According to rVV10, C15 YFe2 (Fd-3m) has an a-axis lattice constant of 7.280 Å. In the lab, it shows a = 7.35 Å (MgCu2 type, X-ray diffraction).
According to r2SCAN, InTi₂C MAX phase has a formation energy of -0.8 eV per atom.
According to HSE06+D3, argyrodite-type Ag₇AsS₆ has a computed lowest direct bandgap of 1.56 eV.
At the rev-vdW-DF2 level, Fe4O5 (Cmcm) shows a net magnetic moment μ of 0.5 μB per atom.
At the optB86b-vdW level, weissbergite (TlSbS₂) shows an atomic volume of 27 Å^3/atom. In experiments on TlSbS2 (P-1), the volume is 26.66 Å³/atom (diffraction).
At the revPBE level, corundum-type Ta₂Mg₄O₉ (remark: the highest of several in any direction) shows a LO phonon frequency at Γ of 766 1/cm.
According to LDA, B2 IrZr has a μ_spin(Ir) of 0.00 Bohr magnetons.
At the revPBE+D3 level, ZnSO4·7H2O (P212121) shows an elastic constant C33 of 34.9 GPa, an elastic constant C44 of 12.0 GPa and an elastic constant C66 of 18.6 GPa.
At the rev-vdW-DF2 level, Ni₃La₄O₁₀ (Cmce) shows an a-axis lattice constant of 5.393 Å, a lattice parameter b of 27.729 Å and a unit cell dimension c of 5.467 Å. When it is measured, a = 5.413, b = 27.96, c = 5.462 Å (diffraction, on the paper's own axes).
At the r2SCAN, at 300 K with vibrations level, W₅B₂₁ (P6₃/m) shows an atomic volume of 9 Å^3/atom.
According to vdW-DF-cx, double perovskite WZnBa₂O₆ has a computed bandgap of 3.0 eV.
At the r2SCAN+D4 level, zincblende InP shows an isotropic modulus of rigidity of 34.4 GPa, an aggregate Young's modulus of 88.8 GPa, a ν (polycrystalline) of 0.289, an elastic constant C11 of 99.8 GPa, an elastic constant C12 of 55.5 GPa and an elastic constant C13 of 55.5 GPa. When it is measured, the shear modulus is 33 GPa, the Young's modulus is 93.8 GPa (zincblende, isotropic polycrystal average), the Poisson's ratio is 0.37 (zincblende, single crystal, 300 K, stress and strain within (111) plane, derived from measured elastic constants, ultrasound velocity), the C11 is 102.2 GPa (zinc blende, 300 K) and the C12 is 56.1 GPa (zincblende, 300 K).
According to vdW-DF2, B2 AlCo has a net magnetic moment μ of 0.0 μB per atom.
At the HSE06+D3 level, MnSn2 (I4/mcm) (remark: in its own antiferromagnetic order) shows a net magnetic moment μ of 0.0 μB per atom.
According to r2SCAN, KZn4(BO3)3 (P2/c) has a formation energy of -2.1 eV per atom.
According to r2SCANh, alpha-Ti₂O₃ (remark: in its own antiferromagnetic order) has a net magnetic moment μ of 0.0 μB per atom.